{"formula": "La₃YPSbBi₂", "sg": "Pm, No. 6", "xc": "DFT-r2SCAN", "atomic volume [Å³/atom]": 32.8}
{"formula": "BaScCuTe₃", "sg": "Cmcm, No. 63", "xc": "DFT-HSE06", "computed band-gap energy [eV]": 0.91}
{"formula": "TeO2", "sg": "Pmc21", "xc": "MGGAC", "computed direct gap Eg,dir [eV]": 3.821, "observed": "TeO2 (alpha-TeO2 (paratellurite), P41212): smallest direct gap = 3.79 eV (powder, diffuse reflectance spectroscopy)"}
{"formula": "V₆C₅", "sg": "C2/m, No. 12", "case": "using the Nb₆C₅ cell parameters", "xc": "PET-OMAD-S (machine-learned potential)", "lowest zone-center optical phonon frequency (negative if imaginary) [cm⁻¹]": 157.6}
{"formula": "D022 TaPt₃", "sg": "I4/mmm, No. 139", "xc": "DFT (LDA)", "atomic volume [Å³/atom]": 15.2, "observed": "TaPt3 (Pmmn): volume = 15.39 Å³/atom (diffraction)"}
{"formula": "Ca₂Au₂CoNiP₄", "sg": "C222, No. 21", "xc": "DFT-HSE06", "computed band-gap energy [eV]": 0.00}
{"formula": "InB₃Sb₂As₂", "sg": "Amm2, No. 38", "case": "(001)-plane biaxial strain: -1.5%", "xc": "DFT-r2SCAN", "remark": "without LO-TO splitting", "highest optical phonon frequency at Γ [cm⁻¹]": 620}
{"formula": "CsIF6", "sg": "R-3m", "xc": "mBEEF", "remark": "doubtful", "electron effective mass m* [m0]": 2.27}